compound & space group & system & functional & atomic volume [Å³/atom] & observed \\
\hline
HfAuAl & P$\bar{6}$m2, hexagonal & - & r2SCAN & 18.0 & - \\
Ca$_{2}$SiS$_{4}$ & Pnma, orthorhombic & - & r²SCAN+rVV10 & 24.4 & - \\
Zr3B4 & Immm & - & r2SCAN & 12.1 & - \\
In$_{2}$Si$_{2}$O$_{7}$ & C2/m, monoclinic & - & HSE06 & 12.0 & volume 11.89 Å³/atom (300 K, diffraction) \\
HfTaN$_{3}$ & Pnma, orthorhombic & - & r2SCAN & 10.5 & - \\
Cs$_{2}$PbTe$_{3}$ & C2/m, monoclinic & - & r²SCAN+rVV10 & 45.7 & - \\
CaSn$_{4}$Te$_{5}$ & I4/mmm, tetragonal & - & optB86b-vdW & 32.2 & - \\
CaInIO$_{6}$ & P$\bar{3}$1c, trigonal & - & r2SCAN & 13.5 & - \\
cubic InAs & F$\bar{4}$3m, cubic & - & r²SCAN+rVV10 & 28.1 & volume 27.79 Å³/atom (diffraction) \\
SrMnSb$_{2}$ & P4/nmm, tetragonal & - & r²SCAN+rVV10 & 27.9 & - \\
Zr$_{2}$TcFe$_{3}$ & P6$_{3}$/mmc, hexagonal & - & r2SCAN & 15.4 & - \\
BaPt2Sb2 & C2/m & - & r2SCAN & 24.4 & - \\
Ti2Nb2SiC3 & P63/mmc & - & r2SCAN & 11.9 & - \\
Zn$_{2}$AlO$_{2}$N & Cmc2$_{1}$, orthorhombic & - & r²SCAN+rVV10 & 11.2 & - \\
GdNiGa3Ge & I4/mmm & - & r2SCAN & 17.2 & - \\
Li3InO3 & P-31c & - & r2SCAN & 10.0 & Li3InO3 (P-3c1): volume 9.91 Å³/atom (diffraction) \\
CaLa2GeO6 & P21/c & - & r2SCAN & 13.2 & - \\
BaGa$_{12}$O$_{19}$ & P6$_{3}$mc, hexagonal & - & HSE06 & 10.5 & - \\
ThCr$_{2}$Si$_{2}$ & I4/mmm, tetragonal & spin polarization neglected & r2SCAN & 16.7 & - \\
La3BiO7 & Cmcm & - & r2SCAN & 16.0 & - \\
La8Ir24Ga15Bi & Cmm2 & - & r2SCAN & 17.9 & - \\
InSbTe$_{3}$ & P2$_{1}$/m, monoclinic & - & r²SCAN+rVV10 & 32.9 & - \\
NdPt$_{3}$ & Pm$\bar{3}$m, cubic & - & r2SCAN & 18.2 & volume 16.72 Å³/atom (diffraction) \\
Al$_{2}$GeTe & Pna2$_{1}$, orthorhombic & - & HSE06 & 26.8 & - \\
Ti$_{3}$NbPb$_{2}$C$_{2}$ & P3m1, trigonal & - & r²SCAN+rVV10 & 15.6 & - \\
Ti$_{3}$Co$_{5}$ & Cmmm, orthorhombic & spin polarization neglected & r2SCAN & 11.9 & - \\
Gd$_{3}$Cu$_{3}$Sb$_{4}$ & I$\bar{4}$3d, cubic & - & r2SCAN & 22.2 & - \\
RhZn & Pm$\bar{3}$m, cubic & - & r2SCAN & 13.3 & - \\
L12 Ni$_{3}$Ga & - & - & OFR2 & 11.0 & - \\
Sr$_{15}$Cu$_{8}$CdO$_{24}$ & C2, monoclinic & - & r²SCAN+U & 14.3 & - \\
TlCaBr$_{3}$ & Pnma, orthorhombic & - & r2SCAN & 33.6 & - \\
zinc-blende ZnTe & - & - & r2SCAN & 28.6 & volume 28.22 Å³/atom (diffraction) \\